First-principles data

At the MS-PBEl level, Mg1 N2 Ti1 [R-3m] (at 1.5 GPa) shows an atomic volume of 10 Å³ per atom. According to GGA-PBEsol, Be1 Cu2 S3 Se1 Sn1 [P1] (at 10 GPa) has an atomic volume of 17 Å³ per atom. According to GGA-PBEsol, Au4 Lu1 Sn1 [P6/mmm] has an atomic volume of 20 Å³ per atom. At the PET-OMAD-S (machine-learned potential) level, Ga6As5N [P31m] shows an atomic volume of 20 Å³ per atom. According to HSE06, Al3 Ga2 N4 P1 [R3m] has an atomic volume of 12 Å³ per atom. At the HSE06 level, MAX-phase Ta2GaC shows an atomic volume of 14 Å³ per atom. At the r²SCAN+rVV10 level, Au1 Ir1 V1 W1 [Pmmm] shows an atomic volume of 15 Å³ per atom. According to r²SCAN, Ga4AsSb3 [P-4m2] (remark: doubtful: two programs disagree under PBEsol) has an atomic volume of 27 Å³ per atom. According to r²SCAN, Ca1 F1 H3 K2 [Immm] (ε_biax = -0.5% in the (001) plane) has an atomic volume of 19 Å³ per atom. At the MACE-MPA-0 (machine-learned potential) level, Sr2CrNbO6 [C2/m] (remark: not the ground state) shows an atomic volume of 13 Å³ per atom. At the r²SCAN level, Mo1 P4 Ta1 W2 [Amm2] shows an atomic volume of 15 Å³ per atom. At the SevenNet-l3i5 (machine-learned potential) level, Au1 Ga1 Zr1 [F-43m] (uniaxial strain ε = +0.75% along [001]) shows an atomic volume of 21 Å³ per atom. According to GGA-PBEsol, Cd1 Mg1 Sc8 Zr2 [I4/mmm] has an atomic volume of 23 Å³ per atom. At the LDA level, Ca1 In1 Mg1 Zn2 [I-4m2] (remark: doubtful: it relaxed to a cell whose proportions differ from the given one's by over 8%) shows an atomic volume of 21 Å³ per atom. At the GGA-PBEsol level, WC-type molybdenum monophosphide (ε_biax = +1.5% in the (11-20) plane) shows an atomic volume of 14 Å³ per atom. In the lab, unstrained MoP (P-6m2) shows a volume of 14.35 Å³/atom (diffraction). At the LDA level, C3 Si4 Sn3 [R3m] (ε_biax = +3% in the (0001) plane) shows an atomic volume of 18 Å³ per atom. At the r²SCAN level, Co1 Lu1 Zn1 [Imma] shows an atomic volume of 16 Å³ per atom. According to HSE03, Mn1 Rh1 Sb1 [F-43m] has an atomic volume of 19 Å³ per atom. When it is measured, the volume is 19.34 Å³/atom (diffraction). At the SevenNet-0+D3(BJ) (machine-learned potential) level, N2 O1 Zr2 [I4/mmm] shows an atomic volume of 18 Å³ per atom. According to GGA-PBEsol, Br4 Ga2 Hg1 Pb1 [C2/m] has an atomic volume of 29 Å³ per atom. At the GGA-PBEsol level, In4 Pt3 [Cmmm] shows an atomic volume of 19 Å³ per atom. At the AM05 level, chalcopyrite AgTlSe2 [I-42d] shows an atomic volume of 30 Å³ per atom. Experiment gives AgTlSe2 (P-31m) a volume of 28.01 Å³/atom (diffraction). According to PET-OMat-S (machine-learned potential), ordered InP0.75Sb0.25 [I-42m] has an atomic volume of 29 Å³ per atom. According to LDA, Bi1 In1 Ti6 [Pm-3] has an atomic volume of 17 Å³ per atom.